{"compound": "Ca2F8Sn", "space_group": "C2/m", "method": "DFT (r2SCAN)", "calculated band gap [eV]": 5.71}
{"compound": "F6KLiPt", "space_group": "P312", "method": "DFT (PBEsol)", "calculated band gap [eV]": 2.78}
{"compound": "Y2Ni2Si", "space_group": "Immm", "method": "hybrid DFT (HSE06)", "calculated band gap [eV]": 0.00}
{"compound": "ordered Hg0.25Cd0.75S0.75Se0.25", "space_group": "R3m", "method": "DFT-LDA", "calculated band gap [eV]": 0.32}
{"compound": "D03 Fe3Ga", "method": "HSE12", "calculated band gap [eV]": 0.00}
{"compound": "wolframite-type indium orthoniobate", "method": "hybrid DFT (HSE06)", "calculated band gap [eV]": 4.81}
{"compound": "ZnAs", "space_group": "Pbca", "expt.": "band gap 0.9 eV (diffuse reflectance)", "method": "SOGGA", "calculated band gap [eV]": 0.19}
{"compound": "GaNbPt", "space_group": "F-43m", "system": "+2% uniaxial strain along [001], other dimensions held", "method": "hybrid DFT (HSE06)", "calculated band gap [eV]": 0.97}
{"compound": "Sr2NiCuP2", "space_group": "P-6m2", "method": "AM05", "calculated band gap [eV]": 0.00}
{"compound": "AsB3PSb", "space_group": "P3m1", "system": "-2.25% biaxial strain in the (0001) plane, other dimensions held", "method": "r²SCAN0", "calculated band gap [eV]": 1.63}
{"compound": "As3Ga7N2P2", "space_group": "R3m", "system": "-0.75% biaxial strain in the (0001) plane", "method": "AM05", "calculated band gap [eV]": 0.00}
{"compound": "4H-Ag", "space_group": "P63/mmc", "system": "+2.4% uniaxial strain along [11-20], other dimensions held", "expt.": "unstrained Ag (phase not stated): band gap 0 eV (a metal, no gap)", "method": "hybrid DFT (HSE06)", "calculated band gap [eV]": 0.00}